Simulation summary

[DFT (r2SCAN)] Li2Pt (P-3m1): room-temperature resistivity = 6.1 micro-ohm cm
[r²SCAN+rVV10] Li3Pt2F (R-3m): formation energy from the elements = -1.43 eV per atom
[DFT (r2SCAN)] BiB3O6 (BIBO) (Pca21): electronic contribution to the dielectric constant = 4.15, lowest zone-center optical phonon frequency = 47 cm⁻¹, highest phonon frequency at Γ with the non-analytical term correction = 1331 cm⁻¹, average frequency ω_avg of the polar lattice vibrations = 107 cm⁻¹; vs experiment: BiB3O6 (monoclinic, C2): electronic permittivity 2.9 (single crystal, along b, 300 K, polarized IR reflectivity)
[hybrid DFT (HSE06)] YAgS2 (I41md): V/N = 22.1 Å3/atom